Simulation summary

Q: What does PBEsol give for the Pd-Ag-Sn compound Pd12Ag3Sn (P4/mmm)?
A: The ΔH_f is -0.14 eV per atom.

Q: What does r²SCAN give for Sn3STe2 (C2/m) (in the Ge3STe2 lattice)?
A: The nearest-neighbor distance averaged over all atoms is 2.927 Å and the average first-shell bond length around the Sn site is 2.980 Å.

Q: What does PBEsol give for Fe2B (diiron boride) (I4/mcm) (+1.2% (001) biaxial strain)?
A: The lattice strain perpendicular to the (001) planes is -0.727 %.

Task: estimate the MACE-MPA-0 (machine-learned potential) result for CaPt2GaSi (P4/nmm).
Answer: Voigt–Reuss–Hill shear modulus 15.06 GPa, Hill-averaged Young's modulus 42.98 GPa, C11 141.0 GPa, C12 50.70 GPa, C13 94.75 GPa and C33 145.5 GPa

Task: estimate the r²SCAN result for the strontium gallium oxide Sr3Ga2O6 (R-3c).
Answer: density 4.827 g/cm3, nearest-neighbor distance averaged over all atoms 1.974 Å, cell parameter a 9.872 Å, lattice constant c 12.19 Å and mean Ga-site bond distance (CN = 3) 1.782 Å

Task: estimate the LDA result for the Sc-Ru-Co compound Sc2Ru3Co (R-3m).
Answer: lowest zone-centre optic mode frequency (negative when imaginary) 105.2 cm-1

Task: estimate the rVV10 result for the hafnium tin sulfide HfSnS4 (P-3m1) (in the HfTiS4 lattice).
Answer: bulk modulus B 61 GPa

Task: estimate the PBEsol result for MgRu4Ga3 (R-3m).
Answer: ΔH_f -0.21 eV per atom

Task: estimate the HSE03 result for Rh2ZnAuBi8 (I4/mmm).
Answer: D(E) averaged from about 0.4 eV below to about 0.4 eV above E_F 0.303 states/eV per atom

Q: What does vdW-DF2 give for Heusler NbCo2Al (Fm-3m) (-0.5% uniaxial strain along [001])?
A: The magnetic moment per atom is 0.50 Bohr magnetons per atom.
Measurements on unstrained NbCo2Al (Fm-3m) find a saturation moment per atom of 0.3375 μB.

Q: What does LDA give for the uranium iron arsenide UFeAs2 (P4/nmm) (+1% axial strain in the [100] direction)?
A: The D(E) averaged from about 0.2 eV below to about 0.2 eV above E_F is 1.571 states/eV per atom and the maximum site-projected spin moment is 0.000 μB.

Task: estimate the GFN1-xTB (tight binding) result for Al3InP3As (Pmm2).
Answer: volume 22.6 A^3/atom

Task: estimate the PBEsol result for the Au-In-Sn compound Au6InSn (P-6m2) (remark: doubtful: two programs disagree under PBEsol).
Answer: optical reflectance for 589 nm light 66.78 %, refractive index at a wavelength of 589 nm 1.745, imaginary part of the refractive index at 589 nm 3.671 and refractive index at a wavelength of 193 nm 1.506

Q: What does r2SCAN-L give for SrAg2Te2 (P-3m1)?
A: The effective mass of electrons is 0.14 mₑ.

Task: estimate the PBEsol+DMFT result for Heusler SnCo2Sc.
Answer: maximum long-time d-shell magnetic moment in the paramagnetic phase 0.465 μB, maximum equal-time d-shell moment 1.421 μB and quasiparticle mass renormalization 1.970

Q: What does r²SCAN give for the Hf-Ir-Cu-Al compound Hf3IrCu2Al3 (P-62m) (at 12 gigapascals)?
A: The cell parameter a is 6.326 Å, the lattice constant c is 3.977 Å, the density is 11.27 g/cm3 and the nearest-neighbor distance averaged over all atoms is 2.525 Å.